Simulation summary

Crystal	Symmetry	Functional	Result	lab value
tetragonal TiRuO<sub>4</sub>	P-42<sub>1</sub>m, #113	SevenNet-0 (machine-learned potential)	second-order elastic constant C<sub>44</sub> 70.16 GPa	-
trigonal CaMg<sub>2</sub>Sb<sub>2</sub>	P-3m1, #164	PET-OMAD-S (machine-learned potential)	second-order elastic constant C<sub>44</sub> 28.77 GPa; VRH Poisson's ratio 0.227; aggregate compressional wave velocity V<sub>P</sub> 4.345 km/s; aggregate shear-wave velocity V<sub>S</sub> 2.582 km/s; elastic-constant Debye temperature T<sub>D</sub> 281.3 K	longitudinal speed of sound 4.33 km/s (polycrystal), transverse speed of sound 2.716 km/s (polycrystal)
tetragonal TaAs	I4<sub>1</sub>md, #109	MACE-MPA-0 (machine-learned potential)	second-order elastic constant C<sub>44</sub> 137.7 GPa	-
trigonal In<sub>6</sub>P<sub>5</sub>N	P31m, #157	GFN1-xTB (tight binding)	second-order elastic constant C<sub>44</sub> 19.76 GPa; VRH Poisson's ratio 0.334; empirically predicted hardness H<sub>V</sub> 3.759 GPa; aggregate compressional wave velocity V<sub>P</sub> 4.580 km/s; aggregate shear-wave velocity V<sub>S</sub> 2.287 km/s; elastic-constant Debye temperature T<sub>D</sub> 261.5 K	-